First-principles data

PBE gives ordered Hf0.5Ti1.5N [Amm2, orthorhombic] (remark: doubtful: it includes the strain energy of another functional's geometry) a formation energy of -1.36 eV atom⁻¹. r2SCAN gives Hg1 Mg4 S4 Se2 Zn1 [Cm, monoclinic] a formation energy of -1.25 eV atom⁻¹. SevenNet-0 (machine-learned potential) predicts that rutile-type MgF2 has a formation energy of -3.51 eV atom⁻¹. When it is measured, the formation enthalpy is -1124.2 kJ/mol, or -3.8839 eV/atom (298 K). PET-MAD-S 1.6+D3(BJ) (machine-learned potential) gives Bi1 Sb3 Se3 Te3 [Cm, monoclinic] a formation energy of -0.23 eV atom⁻¹. MACE-MPA-0 (machine-learned potential) gives a 2D sheet of Ge1 Se2 [P-3m1, trigonal] (1 monolayer) (remark: doubtful: it includes the strain energy of another functional's geometry) a formation energy of -0.13 eV atom⁻¹. LDA gives C54-TiSi2 a formation energy of -0.66 eV atom⁻¹. Experimentally, it has a formation enthalpy of -160 kJ/mol (mass spectrometry). r2SCAN gives As3 Sn4 [R-3m, rhombohedral] (remark: doubtful: it includes the strain energy of another functional's geometry) a formation energy of -0.05 eV atom⁻¹. RPBE predicts that C7 Ge1 Si7 Sn1 [R3m, rhombohedral] (remark: doubtful: it includes the strain energy of another functional's geometry) has a formation energy of 0.25 eV atom⁻¹. r2SCAN predicts that ordered In0.625Al0.25Ga0.125P0.375Sb0.625 [Pm, monoclinic] has a formation energy of -0.26 eV atom⁻¹. PET-OMat-S (machine-learned potential) gives Al1 Cr1 Mn1 Sb1 [P21, monoclinic] a formation energy of 0.08 eV atom⁻¹. PBEsol gives ordered Ga0.5Al0.5P [R3m, rhombohedral] a formation energy of -0.49 eV atom⁻¹. MACE-MPA-0 (machine-learned potential) predicts that ordered W0.25Mo0.75Te2 [Pm, monoclinic] (remark: doubtful: it includes the strain energy of another functional's geometry) has a formation energy of -0.22 eV atom⁻¹. rSCAN gives B20 RuSi (remark: doubtful: it includes the strain energy of another functional's geometry) a formation energy of -0.64 eV atom⁻¹. When RuSi (phase not stated) is measured, the formation enthalpy is -15.9 kcal/mol, or -0.345 eV/atom (298 K). r2SCAN gives ordered InP0.5As0.25Sb0.25 [Pm, monoclinic] a formation energy of -0.30 eV atom⁻¹. PET-OMat-S (machine-learned potential) predicts that Ge2 Pb1 [P-6m2, hexagonal] has a formation energy of 0.22 eV atom⁻¹. MACE-MPA-0 (machine-learned potential) gives ordered Mg0.5Zn0.5Bi2O6 [Pm, monoclinic] a formation energy of -1.16 eV atom⁻¹.